Calculated properties

Task: estimate the DFT (PBEsol) result for As3Se2S (P-3m1).
Answer: mean atomic volume 20.0 Å^3/atom

Task: estimate the r2SCAN meta-GGA result for α-Sc.
Answer: mean atomic volume 24.9 Å^3/atom
Measurements on it find a volume of 24.97 Å³/atom (diffraction).

Task: estimate the PET-OMat-S+D3(BJ) (machine-learned potential) result for TaNaN2 (R-3m) (biaxial ε∥ = +4.5%, (0001) plane).
Answer: energy relative to the unstrained structure 67.20 meV/atom and average in-plane stress (tensile positive) 18.71 GPa

Task: estimate the r2SCAN meta-GGA result for PtIrSi4 (R-3m) (at p = 2 GPa).
Answer: electronic DOS in a window of about ±0.2 eV centered on the Fermi energy 0.192 states/eV per atom

Q: What does rev-vdW-DF2 give for Ge2InSbTe5 (P-3m1) (ordered, space group P-3m1, 0% unlike pairs)?
A: The density is 6.308 g cm⁻³, the average nearest-neighbour interatomic distance is 2.930 Å, the a-axis length is 4.234 Å and the lattice parameter c is 34.59 Å.
As measured, Ge2InSbTe5 (trigonal, P-3m1) has a density of 6.4356 g/cm³ (X-ray density from lattice parameters).

Task: estimate the DFT (PBEsol) result for antiperovskite Sc3InN (Pm-3m).
Answer: mean atomic volume 17.2 Å^3/atom
Measurements on Sc3InN (Pm-3m) find a volume of 17.60 Å³/atom (diffraction).

Task: estimate the HSE06@PBE result for HfZrS4 (P2/m) (+4.5% shear strain between [010] and [100]).
Answer: calculated smallest valence-to-conduction band gap at the same k-point 1.819 eV

Task: estimate the PBE0@PBE result for ordered Ge0.5Si0.5O2 (Cmmm) (-0.75% strain applied along the [100] axis).
Answer: calculated electronic band gap 5.85 eV

Task: estimate the HSE06@PBE result for ordered AlAs0.5Sb0.5 (R3m) (biaxial ε∥ = +0.8%, (10-10) plane).
Answer: calculated smallest valence-to-conduction band gap at the same k-point 0.881 eV

Task: estimate the DFT-LDA result for SnGe9 (Imm2).
Answer: electronic DOS in a window of about ±0.2 eV centered on the Fermi energy 0.029 states/eV per atom

Q: What does PET-MAD-S 1.6 (machine-learned potential) give for Ti8CN3 (P2/m) (+1.5% uniaxial strain along [010])?
A: The energy relative to the unstrained structure is 2.914 meV/atom and the tension-positive uniaxial stress is 4.894 GPa.

Task: estimate the DFT (PBE) result for CoIrSi4 (R-3m).
Answer: electronic DOS in a window of about ±0.2 eV centered on the Fermi energy 0.360 states/eV per atom

Q: What does DFT (PBEsol) give for Li3In (I4/mmm)?
A: The enthalpy of formation is -0.25 eV/atom.

Task: estimate the MACE-MPA-0 (machine-learned potential) result for Y2GeSiO7 (Cm) (-0.75% strain applied along the [001] axis).
Answer: mean atomic volume 13.9 Å^3/atom

Task: estimate the GFN1-xTB (tight binding) result for MoWS2Se2 (P3m1).
Answer: calculated smallest valence-to-conduction band gap at the same k-point 1.275 eV
Experiment gives MoWS2Se2 (alloy, P63/mmc) an optical gap of 1.74 eV (nanostructure, UV-Vis absorbance).

Q: What does r2SCAN meta-GGA give for Sr2FeO3F (P4/nmm) (no spin) (remark: doubtful)?
A: The electronic DOS in a window of about ±0.4 eV centered on the Fermi energy is 0.568 states/eV per atom.

Task: estimate the r2SCAN meta-GGA result for NbSn4S8Se2 (P3m1) (remark: doubtful: it includes the strain energy of another functional's geometry).
Answer: enthalpy of formation -0.58 eV/atom

Task: estimate the r2SCAN meta-GGA result for NiAsVO5 (C2/c).
Answer: magnetization M 0.50 Bohr magnetons per atom

Q: What does PET-OMat-S (machine-learned potential) give for Ga4VHf (Pmmm) (remark: without LO-TO splitting)?
A: The highest Γ-point phonon frequency is 250 cm-1.

Task: estimate the DFT (PBEsol) result for Ag2AuPd (Pmm2) (biaxial ε∥ = -1%, (001) plane).
Answer: energy relative to the unstrained structure 2.471 meV/atom and average in-plane stress (tensile positive) -2.345 GPa

Task: estimate the DFT-LDA result for Al4CuRh (P4/mmm).
Answer: mean atomic volume 16.1 Å^3/atom

Q: What does DFT (PBEsol) give for NbTaRb2O6 (Fm-3m)?
A: The bulk modulus B is 194 GPa.

Q: What does DFT (PBE) give for Fe6ZnSi (P2/m)?
A: The enthalpy of formation is -0.03 eV/atom.

Task: estimate the DFT (PBE) result for ordered Sn0.25Ge0.75S (Pm) (remark: doubtful).
Answer: electron effective mass m* 0.25 m₀